DFT results

At the r2SCAN level, cubic Al₄AsP₃ (space group P4̄3m) shows a V/N of 21.0 Å^3/atom. According to rigid-ion Morse (force field), tetragonal Sr₂ZrTiO₆ (space group I4/m) has a V/N of 13.1 Å^3/atom. At the PBEsol level, triclinic Sr₄Hf₃NbO₁₂ (space group P1̄) shows a V/N of 13.3 Å^3/atom. According to Stillinger-Weber (force field), wurtzite CdTe has a V/N of 34.4 Å^3/atom. Measurements on CdTe (F-43m) find a volume of 34.01 Å³/atom (diffraction). According to PBEsol, tetragonal rutile VO₂ (remark: doubtful) has a V/N of 9.6 Å^3/atom. In the lab, it shows a volume of 9.77 Å³/atom (diffraction). According to PBEsol, fluorite-type CoSi₂ has a V/N of 12.5 Å^3/atom. Experimentally, it has a volume of 12.87 Å³/atom (diffraction). At the PBE level, tetragonal NaSrPbLaTi₄O₁₂ (space group P4̄2m) shows a V/N of 12.1 Å^3/atom. At the PBE level, rhombohedral NaAgTaSbO₆ (space group R3) shows a V/N of 12.2 Å^3/atom. According to MACE-MPA-0+D3(BJ) (machine-learned potential), tetragonal HfGeSnSiO₈ (space group I4̄m2) has a V/N of 11.4 Å^3/atom. At the SevenNet-l3i5 (machine-learned potential) level, trigonal BaCa₂F₆ (space group P3̄m1) shows a V/N of 16.1 Å^3/atom. According to Stillinger-Weber (force field), trigonal HgZnS₂ (space group P3m1) has a V/N of 22.3 Å^3/atom. According to PET-OMAD-S+D3(BJ) (machine-learned potential), zinc-blende CdS (space group F-43m) has a V/N of 24.0 Å^3/atom. Experiment gives it a volume of 24.81 Å³/atom (diffraction).